magnesium platinum phosphide MgPt₅P in P4/mmm, tetragonal; DFT (r2SCAN); a 3.908 angstrom; c lattice constant 6.963 angstrom; crystal density 16.09 g cm⁻³; avg. NN distance rNN 2.527 angstrom
PbCl2 in P21/m; DFT (r2SCAN); a 5.548 angstrom; unit-cell parameter b 4.514 angstrom; c lattice constant 7.521 angstrom; crystal density 5.166 g cm⁻³; avg. NN distance rNN 2.894 angstrom; average distance between Pb and its 7 nearest neighbours 2.977 angstrom; vs expt.: PbCl2 (orthorhombic, Pnma): density 5.98 g/cm³ (298 K)
SeOF2 in P1, at 2 GPa; rVV10; a 3.627 angstrom; unit-cell parameter b 4.379 angstrom; c lattice constant 4.561 angstrom; crystal density 3.713 g cm⁻³; avg. NN distance rNN 1.720 angstrom; shortest O–X distance (X in the first shell) 1.618 angstrom
LiGaSTe in I2₁2₁2₁, orthorhombic; DFT (r2SCAN); a 5.826 angstrom; unit-cell parameter b 6.138 angstrom; c lattice constant 10.96 angstrom; crystal density 4.006 g cm⁻³; avg. NN distance rNN 2.435 angstrom; average distance between Te and its 4 nearest neighbours 2.666 angstrom
TlPF₆ in R-3m, rhombohedral, under biaxial strain of +1.6% in the (0001) plane; DFT (r2SCAN) (remark: doubtful: two programs disagree under PBEsol); a 7.542 angstrom; shortest Tl–X distance (X in the first shell) 3.038 angstrom; maximum distance from Tl to its first-shell neighbors 3.049 angstrom
ordered PbS₀.₄Se₀.₆ in I4/mmm, tetragonal; DFT-PBEsol; a 4.263 angstrom; c lattice constant 30.10 angstrom; crystal density 8.118 g cm⁻³; avg. NN distance rNN 2.967 angstrom
lead tin sulfide PbSnS₂ in P2₁/m, monoclinic; r2SCAN+rVV10; a 6.278 angstrom; unit-cell parameter b 4.117 angstrom; c lattice constant 8.324 angstrom; crystal density 6.483 g cm⁻³; avg. NN distance rNN 2.649 angstrom; cell angle beta (conventional cell) 111.8 deg; vs expt.: PbSnS2 (teallite, Pnma): density 6.501 g/cm³
Zn₂SiO₄-III in Pnma, orthorhombic; hybrid DFT (HSE06); a 10.35 angstrom; unit-cell parameter b 6.682 angstrom; c lattice constant 5.099 angstrom; crystal density 4.200 g cm⁻³; avg. NN distance rNN 1.725 angstrom; shortest O–X distance (X in the first shell) 1.627 angstrom; vs expt.: a = 10.29, b = 6.671, c = 5.069 Å (synchrotron powder XRD, on the paper's own axes); Zn2SiO4 (willemite, R-3): density 3.9 g/cm³
In₂GaAsSb₂ in P3m1, trigonal, under biaxial strain of +0.75% in the (0001) plane; DFT (r2SCAN); a 4.466 angstrom; c lattice constant 21.67 angstrom; crystal density 5.482 g cm⁻³; avg. NN distance rNN 2.684 angstrom; shortest In–X distance (X in the first shell) 2.639 angstrom; maximum distance from In to its first-shell neighbors 2.848 angstrom
sinoite (Si₂N₂O); DFT (r2SCAN); a 8.888 angstrom; unit-cell parameter b 5.501 angstrom; c lattice constant 4.856 angstrom; crystal density 2.803 g cm⁻³; avg. NN distance rNN 1.663 angstrom; shortest Si–X distance (X in the first shell) 1.625 angstrom; vs expt.: a = 8.891, b = 5.478, c = 4.83 Å (diffraction, on the paper's own axes), density 2.84 g/cm³ (sinoite, calculated from X-ray cell)
MgLu₂GeO₆ in R3, rhombohedral, under biaxial strain of -2.4% in the (0001) plane; DFT (r2SCAN); a 5.201 angstrom; c lattice constant 13.81 angstrom; crystal density 8.361 g cm⁻³; avg. NN distance rNN 1.952 angstrom; shortest O–X distance (X in the first shell) 1.864 angstrom; maximum distance from O to its first-shell neighbors 2.303 angstrom
sodium silicide NaSi in P3m1, trigonal; r2SCAN+D3(BJ); a 3.820 angstrom; c lattice constant 8.085 angstrom; crystal density 1.660 g cm⁻³; avg. NN distance rNN 2.660 angstrom
BaGa₂Se₂Te₂ in Cccm, orthorhombic; DFT (r2SCAN); a 6.581 angstrom; unit-cell parameter b 11.92 angstrom; c lattice constant 11.80 angstrom; crystal density 4.951 g cm⁻³; avg. NN distance rNN 2.639 angstrom; average distance between Se and its 2 nearest neighbours 2.437 angstrom
gallium antimonide GaSb; DFT (r2SCAN); a 6.132 angstrom; crystal density 5.517 g cm⁻³; avg. NN distance rNN 2.655 angstrom; shortest Sb–X distance (X in the first shell) 2.655 angstrom; maximum distance from Sb to its first-shell neighbors 2.655 angstrom; vs expt.: a = 6.09 Å (cubic, single crystal), density 5.62 g/cm³ (zincblende)
Ti2Pt2GeSi in R3m, -1.5% uniaxial strain along [0001]; DFT (r2SCAN); a 4.195 angstrom; c lattice constant 20.18 angstrom; crystal density 9.503 g cm⁻³; avg. NN distance rNN 2.521 angstrom; shortest Si–X distance (X in the first shell) 2.498 angstrom; maximum distance from Si to its first-shell neighbors 2.548 angstrom
strontium hafnium oxide SrHfO₃ in Cmcm, orthorhombic, under biaxial strain of +3% in the (001) plane; DFT (r2SCAN); a 3.302 angstrom; unit-cell parameter b 11.14 angstrom; c lattice constant 7.667 angstrom; crystal density 7.400 g cm⁻³; avg. NN distance rNN 2.188 angstrom; shortest Sr–X distance (X in the first shell) 2.493 angstrom; vs expt.: unstrained SrHfO3 (orthorhombic perovskite, Pnma): density 7.6 g/cm³